| Compound | Space group | System | Theory | Remark | Result | experiment |
|---|---|---|---|---|---|---|
| Bi2SnCu | I-42d | - | DFT-r2SCAN | - | density of electronic states g(E) within roughly 0.2 eV on either side of the Fermi level 0.508 states/eV per atom | - |
| A-La2O3 | - | biaxially strained by +1% in the (11-20) plane | DFT-PBEsol | without LO-TO splitting | highest optical phonon frequency at Γ 435 cm-1 | unstrained La2O3 (P-3m1): highest zone-centre phonon = 408 cm⁻¹ (single crystal, Raman spectroscopy) |
| Br | Cmce | - | r²SCAN+D3(BJ) | - | bulk modulus 13 GPa | bulk modulus = 14.3 GPa (solid) |
| α-N | Pa-3 | uniaxially strained by -2.4% along [110] | rev-vdW-DF2 | - | calculated E_g^dir 7.042 eV | N2 (Pa-3): optical gap = 8.5 eV (film, 6 K, VUV absorption) |
| SnGe3Se3Te | Amm2 | - | SevenNet-l3i5 (machine-learned potential) | - | min. optical phonon freq. at Γ (imag. as negative) -56.16 cm-1 | - |
| Cu3W4YO12 | Im-3 | - | SevenNet-l3i5 (machine-learned potential) | - | min. optical phonon freq. at Γ (imag. as negative) -124.0 cm-1 | - |
| Zn4HgCdTe6 | P3m1 | - | GW (G0W0@r²SCAN) | - | calculated E_g^dir 1.334 eV | - |
| AgCo7 | Fmm2 | biaxially strained by +2% in the (001) plane | MACE-MPA-0 (machine-learned potential) | - | E_strain 8.524 meV per atom; mean biaxial stress (tension positive) 5.599 GPa | - |
| HfPbS3 | R-3 | - | DFT-HSE06 | - | crystallographic density D_x 6.374 g/cc; average nearest-neighbour interatomic distance 2.579 angstrom; cell length a 6.662 angstrom; c lattice constant 19.59 angstrom; Pb-site bond length averaged over the 6 nearest neighbours 2.977 angstrom | HfPbS3 (orthorhombic, Pnma): density = 6.84 g/cm³ (X-ray density) |
| SrSiO3 | Pm-3m | -1.5% biaxial strain in the (001) plane | DFT-r2SCAN | - | calculated electronic band gap 3.85 eV | - |
| VKSe2 | P63/mmc | - | DFT-r2SCAN | - | E_f -0.97 eV/atom | - |
| SnCr2C | R3m | - | PBEsol+SOC | - | density of electronic states g(E) within roughly 0.2 eV on either side of the Fermi level 1.101 states/eV per atom; maximum spin magnetic moment on a single atom 1.460 Bohr magnetons; magnitude of the largest atomic orbital magnetic moment 0.006 Bohr magnetons | - |
| Na3SbTe4 | Cmmm | - | PET-MAD-S 1.6 (machine-learned potential) | doubtful: it relaxed to a cell whose proportions differ from the given one's by over 8%; without LO-TO splitting | highest optical phonon frequency at Γ 178 cm-1 | - |
| gamma-Ni2SiO4 | - | uniaxially strained by -1% along [111] | DFT-r2SCAN | - | magnetic moment per atom 0.57 μB per atom | - |
| SnNb7 | I4/mmm | - | DFT-PBEsol | - | reflectance R at λ = 589 nm 58.37 %; n(589 nm) 2.792; extinction coefficient at 589 nm 3.528; n(193 nm) 1.072; extinction coefficient at 193 nm 2.571 | - |
| MgC2 | P42/mnm | biaxially strained by -0.8% in the (001) plane | MS2 | - | median optical transition energy E_med 6.932 eV; E_strain 1.439 meV per atom; mean biaxial stress (tension positive) -2.066 GPa | - |